Simulation summary

2H-SiC in #186, boron dopant on a carbon site, 1-in-18 doping, with +1.5% equibiaxial strain parallel to (0001) by RPBE+D3 => theoretical widest band gap in the vicinity of the Fermi level 2.149 eV, theoretical occupied-unoccupied gap 0.000 eV [measured: undoped SiC (2H, P63mc): band gap = 3.33 eV (indirect, exciton gap)]
ordered Zr$_{0.5}$Ti$_{0.5}$O$_2$ in #26 by DFT-PBE => theoretical widest band gap in the vicinity of the Fermi level 2.685 eV, theoretical occupied-unoccupied gap 2.685 eV [measured: Zr0.5Ti0.5O2 (alloy, Pbcn): band gap = 3.65 eV (diffuse reflectance at room temperature)]